| Crystal | Symmetry | System | Theory | Remark | Result | experimental value |
|---|---|---|---|---|---|---|
| RhLaGe3 | I4mm | under biaxial strain of -1.2% in the (110) plane | MACE-MPA-0 (machine-learned potential) | - | energy relative to the unstrained cell 2.919 meV/atom; mean in-plane stress, positive in tension -1.940 GPa | - |
| PbBi | P4/mmm | -2% biaxial strain in the (110) plane | PBEsol | doubtful | energy relative to the unstrained cell 2.927 meV/atom | - |
| GeO | - | two-dimensional crystal | PBEsol | - | electron affinity 2.80 eV | - |
| AlIn3N4 | Pm-3m | - | PBEsol | - | bulk modulus 194 GPa | - |
| MnLi2O2 | Immm | - | PBEsol | not the ground state; doubtful: the run may have ended in a false, metastable or unconverged electronic or spin state; without LO-TO splitting | highest zone-center phonon frequency 593 cm⁻¹ | - |
| Sn2Y | Fd-3m | - | r2SCAN | - | density of states within about 0.2 eV of the Fermi level 0.816 states/eV per atom | - |
| ordered ZnSi0.5Ge0.5N2 | Pc | - | mBJ | - | calculated band gap 3.86 eV | - |
| InSc2N3 | P4/mmm | - | PBEsol | - | elastic constant C33 336.2 GPa; elastic constant C44 138.5 GPa; Poisson's ratio (Hill average) 0.228; longitudinal speed of sound in a polycrystal 8.017 km/s; transverse speed of sound in a polycrystal 4.758 km/s; elastic Debye temperature 692.0 K | - |
| InP | - | - | PBE | - | lattice constant a 5.947 Å; density 4.604 g/cm³; mean distance to the nearest neighbour 2.575 Å; shortest distance from In to its first shell of neighbours 2.575 Å; longest distance from In to its first shell of neighbours 2.575 Å | a = 5.87 Å (cubic, single crystal), density 4.79 g/cm³ (300 K) |
| Nb2Se5 | P2/m | at 2 GPa | PBEsol | - | volume 26.6 Å³ per atom | - |
| VHfN2 | Pmmn | - | MACE-MPA-0 (machine-learned potential) | - | shear modulus (Hill average) 114.4 GPa; Young's modulus (Hill average) 294.7 GPa; Poisson's ratio (Hill average) 0.288; longitudinal speed of sound in a polycrystal 6.072 km/s; transverse speed of sound in a polycrystal 3.312 km/s; elastic Debye temperature 506.3 K | - |
| HfSi3C2Ge2 | P3m1 | - | r2SCAN | doubtful: it includes the strain energy of another functional's geometry | formation energy 0.10 eV per atom | - |
| BiRuSr2O6 | Fm-3m | - | AM05 | not the ground state | largest spin moment on one atom 1.506 μB | - |
| PbMgCa2Ge2 | P-4m2 | - | PBE | - | lowest optical phonon at the zone centre (negative if imaginary) 55.31 cm⁻¹ | - |
| ordered Mg0.5Zn0.5S0.75Se0.25 | P1 | Cm atomic arrangement with 58% mixed pairs | PET-OMat-S (machine-learned potential) | - | volume 22.5 Å³ per atom | - |
| ordered Ga0.5Al0.5Sb | R3m | - | PBE | - | density 4.688 g/cm³; mean distance to the nearest neighbour 2.694 Å | - |
| A15 AuTa3 | Pm-3n | under biaxial strain of +3% in the (110) plane | WC | - | density of states within about 0.2 eV of the Fermi level 1.332 states/eV per atom | - |
| AlIn2N3 | I-4m2 | - | PBE | - | density 5.882 g/cm³; mean distance to the nearest neighbour 2.056 Å; lattice constant a 3.402 Å; lattice constant c 14.57 Å; mean distance from the N site to its 4 nearest neighbours 2.095 Å | - |
| InTe | - | sheet, +1% biaxial strain in its plane | LDA | - | mean electron effective mass 0.13 electron masses | - |
| ordered Sn0.2Si0.8 | Cm | under biaxial strain of +2.4% in the (001) plane | PBEsol | - | energy relative to the unstrained cell 13.24 meV/atom; mean in-plane stress, positive in tension 3.794 GPa | - |
| ZnLi2 | R3m | - | rev-vdW-DF2 | - | formation energy -0.05 eV per atom | - |
| GeHf2N4 | R3m | - | LDA | - | calculated band gap 0.40 eV | - |
| ZrSi2N4 | Pm | - | GFN1-xTB (tight binding) | - | volume 12.9 Å³ per atom | - |
| MoNb | Cmmm | at 16 GPa | LDA | - | density of states within about 0.2 eV of the Fermi level 0.550 states/eV per atom; mean Fermi velocity 8.759 10⁵ m/s | - |
| Fe2PBr | R-3m | - | LDA | doubtful | density of states within about 0.2 eV of the Fermi level 0.616 states/eV per atom; spin polarisation near the Fermi level -63.62 % | - |
| ordered Sn0.5Ge0.5O2 | Cmmm | - | HSE06@PBE | - | calculated smallest direct gap 2.805 eV | - |
| ordered Ta0.5Nb0.5Sb | Pc | - | SevenNet-0+D3(BJ) (machine-learned potential) | - | volume 20.4 Å³ per atom | - |
| VO2(R) | - | NSP calculation | PBE | - | volume 9.9 Å³ per atom | VO2 (P42/mnm): volume 9.77 Å³/atom (diffraction) |
| Hf2PbBaO6 | Pmm2 | - | r2SCAN | doubtful: it includes the strain energy of another functional's geometry | formation energy -3.18 eV per atom | - |
| PbSiGe2 | P3m1 | at 3 GPa | PBE | - | lattice constant a 4.125 Å; lattice constant c 6.960 Å; density 6.161 g/cm³; mean distance to the nearest neighbour 2.480 Å; shortest distance from Ge to its first shell of neighbours 2.399 Å; longest distance from Ge to its first shell of neighbours 2.719 Å | - |
| ordered In0.5Ga0.5P0.5As0.5 | P3m1 | ε_[0001] = +0.75%, uniaxial | PET-OMAD-S (machine-learned potential) | without LO-TO splitting | highest zone-center phonon frequency 329 cm⁻¹ | - |
| Sb2S3 | - | two-dimensional crystal, uniaxial strain of +1.2% parallel to the shortest primitive vector | HSE06@PBE | - | electron affinity 4.94 eV | - |